TPSS run on Cr3Si-type AuV3 finished: calculated band gap = 0.00 eV [experiment: band gap = 0 eV (A15, a metal, no gap)]
DFT (PBEsol) run on Al5Mg2 (I4/mmm, #139), ε_[110] = -2.4%, uniaxial finished: mean transverse strain = 0.635 %
DFT (PBEsol) run on Cu5Ag2Mn3 (P4/mmm, #123) finished: net magnetic moment = 1.09 μB per atom
PET-OMat-S (machine-learned potential) run on Pd3Co3FeMn (Pmmm, #47) (remark: without LO-TO splitting) finished: highest zone-center phonon frequency = 246 cm⁻¹
DFT (PBEsol) run on Co2Nb (Fd-3m, #227) finished: density of states within about 0.2 eV of the Fermi level = 1.565 states/eV per atom
PW91 run on LiNa3I4 (P-43m, #215) finished: bulk modulus = 11 GPa
DFT (LDA) run on SiGe (P-3m1, #164), ε_[0001] = -3%, uniaxial finished: volume = 20.1 Å³ per atom
DFT (PBE) run on AuCoSi2As2 (R3m, #160), same cell size and shape as CoZnSi2As2 finished: density of states within about 0.2 eV of the Fermi level = 0.529 states/eV per atom
DFT (PBE) run on ScFeGe (P-62m), -0.8% uniaxial strain along [0001] finished: lattice constant a = 6.497 Å, lattice constant c = 3.934 Å, density = 6.007 g/cm³, mean distance to the nearest neighbour = 2.580 Å, shortest distance from Fe to its first shell of neighbours = 2.464 Å, longest distance from Fe to its first shell of neighbours = 2.575 Å [experiment: unstrained ScFeGe (hexagonal Fe2P-type, P-62m): a = 6.541, c = 3.89 Å (single crystal, powder X-ray diffraction)]
DFT (PBEsol) run on ditantalum pentoxide (Ta2O5) (Pbam, #55), +1.12% shear deformation between [010] and [100] finished: mean electron effective mass = 0.69 electron masses
DFT (PBEsol) run on CGSe (CuGaSe2) (P3m1, #156) finished: formation energy = -0.38 eV per atom [experiment: CuGaSe2 (I-42d): formation enthalpy = -316.6 kJ/mol]
MACE-MPA-0+D3(BJ) (machine-learned potential) run on Zn5MgO6 (Cm, #8) finished: volume = 12.1 Å³ per atom
PBE+D3 run on In2Ag3Au (P-6m2, #187) finished: density of states within about 0.2 eV of the Fermi level = 0.229 states/eV per atom
SevenNet-0+D3(BJ) (machine-learned potential) run on arsenous iodide (AsI3) (R-3, #148) finished: volume = 37.7 Å³ per atom [experiment: volume = 40.19 Å³/atom (diffraction)]
PET-MAD-S 1.6 (machine-learned potential) run on Pb2SSe (P2/m, #10), ε_biax = -1% in the (010) plane finished: energy relative to the unstrained cell = 1.530 meV/atom, mean in-plane stress, positive in tension = -0.898 GPa
PET-MAD-S 1.6 (machine-learned potential) run on Ge3Sn3N8 (P-6), +1.2% biaxial strain in the (0001) plane finished: energy relative to the unstrained cell = 3.295 meV/atom, mean in-plane stress, positive in tension = 3.087 GPa
hybrid DFT (HSE06) run on Sc5BiSe2Te7, sheet finished: calculated band gap = 1.51 eV
DFT (PBE) run on GeBiGaTe4 (I-4m2, #119) finished: volume = 32.0 Å³ per atom
PBE0 run on LiSrHfBiO6 (F-43m) finished: calculated band gap = 4.04 eV
rev-vdW-DF2 run on tin difluoride (SnF2) (P41212, #92), ε_biax = +2% in the (110) plane finished: calculated band gap = 3.25 eV
PET-OMAD-S (machine-learned potential) run on GaIn2PSb2 (I-4m2, #119), ε_[001] = +2%, uniaxial (remark: without LO-TO splitting) finished: highest zone-center phonon frequency = 282 cm⁻¹
DFT (PBEsol) run on Al2InSc3N6 (Cm, #8), under biaxial strain of +1.5% in the (001) plane, other dimensions fixed finished: mean distance to the nearest neighbour = 2.160 Å, shortest distance from In to its first shell of neighbours = 2.231 Å, longest distance from In to its first shell of neighbours = 2.326 Å
DFT (r2SCAN) run on NaBiTe2 (I41/amd) finished: calculated band gap = 0.60 eV
vdW-DF-C09 run on indium oxide fluoride (InOF) (Fddd, #70), +6.75% shear deformation between [100] and [010] finished: lowest optical phonon at the zone centre (negative if imaginary) = -94.52 cm⁻¹